Simulation summary

WMo (P2₁/m) by PBE => V/N 15.9 Å^3/atom
YMn2GeC (Cmcm) by PBEsol => V/N 13.7 Å^3/atom
LuNi₄As₂ (P4₂/mnm) by PBEsol => V/N 13.3 Å^3/atom
MoC (P63/mmc) by PBE => V/N 10.5 Å^3/atom
B₄N₃P (R3̄m) by PET-MAD-S 1.6+D3(BJ) (machine-learned potential) => V/N 11.4 Å^3/atom
PtNiSi₂ (Pmn2₁) by r2SCAN => V/N 13.6 Å^3/atom
GaAlS₃ (C2/m) by PBEsol => V/N 19.0 Å^3/atom
chalcopyrite CuAlTe₂ by PET-OMat-S (machine-learned potential) => V/N 28.0 Å^3/atom
scheelite-type PbMoO₄ by PET-OMAD-S (machine-learned potential) => V/N 14.7 Å^3/atom [measured: volume = 14.90 Å³/atom (diffraction)]
Fe2SeTe (P-6m2) by PBE => V/N 17.5 Å^3/atom
SnSiO₄ (P2₁) by rigid-ion Morse (force field) (remark: doubtful: it relaxed to a cell whose proportions differ from the given one's by over 8%) => V/N 14.5 Å^3/atom
BaSrZrTiO₆ (F4̄3m) by PBEsol => V/N 13.2 Å^3/atom
Al₄B₄N₄As₃P (P6̄m2) by PBE+D3(BJ) => V/N 14.7 Å^3/atom
ZrHfO₄ (Cmmm) by PBEsol => V/N 12.5 Å^3/atom
Ti5NbN6 (C2/m) by PBEsol => V/N 9.5 Å^3/atom
In₂YAl₃N₆ (Cm) by PET-MAD-S 1.6+D3(BJ) (machine-learned potential) => V/N 13.0 Å^3/atom
t-ZrO₂ by SevenNet-0 (machine-learned potential) => V/N 11.8 Å^3/atom [measured: volume = 11.13 Å³/atom (diffraction)]
ScB₂N₃ (C2/m) by PBE => V/N 9.1 Å^3/atom
Mg₄CdHgZn₂S₈ (Cm) by PBEsol => V/N 22.3 Å^3/atom
AuGaAl (P4mm) by MACE-MPA-0 (machine-learned potential) => V/N 18.7 Å^3/atom
BiSbSeTe2 (P21/m) by MACE-MPA-0+D3(BJ) (machine-learned potential) => V/N 31.1 Å^3/atom
Cu2CdSnTe4 (Fmm2) by PET-OMAD-S (machine-learned potential) => V/N 29.6 Å^3/atom
Co₂NiSi₆ (Immm) by PBEsol => V/N 12.6 Å^3/atom
HfMoN₂ (P6̄m2) by PBEsol => V/N 10.6 Å^3/atom
NaAgO (I4/mmm) by PET-OMAD-S+D3(BJ) (machine-learned potential) => V/N 16.2 Å^3/atom [measured: volume = 17.43 Å³/atom (diffraction)]
Ge₃Si₅C₄ (Pm) by PBE => V/N 13.8 Å^3/atom
CsI (Fm-3m) by LDA => V/N 51.3 Å^3/atom [measured: CsI (Pm-3m): volume = 47.62 Å³/atom (diffraction)]
ZrBr₂Cl₂ (P2) by PBE+D3(BJ) => V/N 29.9 Å^3/atom
BiSb3Te6 (Pm) by PBE+D3(BJ) => V/N 32.1 Å^3/atom
AlBN2 (Cm) by PET-MAD-S 1.6 (machine-learned potential) => V/N 8.7 Å^3/atom
Mg2SnSiN4 (Pc) by PBEsol => V/N 12.2 Å^3/atom
BaScGeSi (Amm2) by MACE-MPA-0 (machine-learned potential) => V/N 27.2 Å^3/atom